First-principles data

cubic Laves phase Fe2Lu by DFT-r2SCAN -> atomic volume 16 Å^3/atom
Ir2S3 (#60) by BEEF-vdW -> atomic volume 16 Å^3/atom
fluorite CaF2 by rVV10 -> lattice constant a 5.470 Å; vs experiment: a = 5.45 Å
antifluorite Mg2Sn (Fm-3m) by HSEsol (remark: of the electrons alone, at long wavelengths) -> refr. index 3.92, optical anisotropy Δn 0.000; vs experiment: refractive index = 4.2 (at 550 nm, approximate value)
α-BaZn2As2 (Pnma) by B3LYP -> theoretical lowest direct bandgap 1.28 eV
HoNiSb (#216) by RPBE -> formation energy -0.9 eV per atom
AsK3Se11Ta2 (#9) by HSE06+D3 -> theoretical lowest direct bandgap 2.01 eV
chalcopyrite GeP2Zn (#122) by PBE0 -> theoretical lowest direct bandgap 2.71 eV; vs experiment: smallest direct gap = 2.37 eV (chalcopyrite, 298 K)
russellite Bi2O6W by PBE+D3 -> atomic volume 14 Å^3/atom; vs experiment: volume = 13.55 Å³/atom (diffraction)
Ba2GaSe4 (#14) by MS2 -> formation energy -1.6 eV per atom
rhombohedral Br6Cs4Pb by vdW-DF3-opt2 -> atomic volume 41 Å^3/atom; vs experiment: volume = 42.84 Å³/atom (diffraction)
1T-NiTe2 (#164) by r2SCAN+D3 -> formation energy -0.2 eV per atom; vs experiment: formation enthalpy = -21 kcal/mol (298 K)
CsGdCdSe3 (Cmcm) by rev-vdW-DF2 -> m_spin(Gd) 6.88 Bohr magnetons
Y3Ga5O12 (Ia-3d) by rVV10 -> shear modulus (isotropic average) 79.8 GPa, polycrystalline elastic modulus E 205 GPa, isotropic Poisson ratio ν 0.282, elastic constant C11 255 GPa, elastic constant C12 107 GPa, elastic constant C13 107 GPa; vs experiment: shear modulus = 92 GPa (garnet, single crystal, average from measured elastic constants, Brillouin scattering), Young's modulus = 235 GPa (garnet, single crystal, average from measured elastic constants, Brillouin scattering), Poisson's ratio = 0.28 (garnet, single crystal, average from measured elastic constants, Brillouin scattering), C11 = 290.3 GPa (garnet, single crystal, 300 K), C12 = 117.3 GPa (garnet, single crystal, 300 K)
Th3P4-type La3Te4 by HSEsol -> theoretical VBM–CBM gap 0.0 eV
B6Eu (#221) by vdW-DF-cx -> atomic volume 10 Å^3/atom; vs experiment: volume = 10.51 Å³/atom (diffraction)
shcherbinaite (O5V2), using the r2SCAN-rVV10 relaxed structure by PBEsol-1/2 -> theoretical VBM–CBM gap 2.9 eV; vs experiment: band gap = 2.1 eV
perovskite BaO3Sn by DFT (LDA) (remark: of the electrons alone, at long wavelengths) -> refr. index 2.19, optical anisotropy Δn 0.000; vs experiment: refractive index = 2.07 (single crystal, at 800 nm, melt-grown, ellipsometry)
chalcopyrite ZnSnAs2 (I-42d) by B3LYP -> theoretical VBM–CBM gap 0.5 eV; vs experiment: band gap = 0.7 eV (polycrystal, thermal gap from Arrhenius slope of high-temperature conductivity)
α-SeSn (#62) by PBE+D3 -> shear modulus (isotropic average) 22.2 GPa, polycrystalline elastic modulus E 55.0 GPa, isotropic Poisson ratio ν 0.237, elastic constant C11 72.2 GPa, elastic constant C12 12.6 GPa, elastic constant C13 16.2 GPa; vs experiment: shear modulus = 16 GPa (α), Young's modulus = 26.4 GPa (ultrasonic pulse echo), Poisson's ratio = 0.37 (ultrasonic pulse echo)
NbBr5 (P-1) by DFT-r2SCAN -> atomic volume 33 Å^3/atom; vs experiment: volume = 30.28 Å³/atom (215 K, diffraction)
Ag2RbS4Sb (#154) by r2SCANh -> atomic volume 27 Å^3/atom; vs experiment: volume = 26.49 Å³/atom (diffraction)
cotunnite-type BaBr2, using the r2SCAN-rVV10 relaxed structure by evGW0 -> theoretical VBM–CBM gap 7.1 eV
rocksalt FNa, r²SCAN-relaxed geometry by QSGW -> theoretical VBM–CBM gap 14.3 eV; vs experiment: band gap = 11.5 eV
BNi2 (#140) by vdW-DF3-opt2 -> formation energy -0.3 eV per atom; vs experiment: formation enthalpy = -63.8 kJ/mol (tetragonal, 298 K)
Ba2B10O17 (P-1), on the r2SCAN structure by mTASK -> theoretical lowest direct bandgap 8.77 eV
UAs2 (P4/nmm) by DFT-r2SCAN -> m_spin(U) 1.89 Bohr magnetons; vs experiment: ordered moment = 1.6 μB (for U, 4.2 K)
rocksalt BaSe (#225) by r2SCAN+D3 -> formation energy -2.4 eV per atom; vs experiment: formation enthalpy = -1.93 eV/atom (298.15 K)
zincblende BeS by r2SCAN-L -> lattice constant a 4.863 Å; vs experiment: a = 4.86 Å (sphalerite, powder)
CdEuGeSe4 (#40) by DFT-r2SCAN -> energy required to separate the solid into free neutral atoms 3.50 eV per atom
Ge3NaP3 (#26) by BEEF-vdW -> atomic volume 23 Å^3/atom; vs experiment: volume = 22.51 Å³/atom (93 K, diffraction)
CeRu4Sb12 (#204) by r2SCANh -> atomic volume 24 Å^3/atom